Calculated properties

* rhombohedral K2Sr3O4 [R-3m]: r2SCAN+rVV10 magnetic moment per atom 0.00 Bohr magnetons per atom
* tetragonal YB2C2 [P4/mbm]: r²SCAN modulus of elasticity in shear 131 GPa, Young's modulus of elasticity 317 GPa; vs experimental value: shear modulus = 87 GPa (polycrystal), Young's modulus = 207 GPa (polycrystal)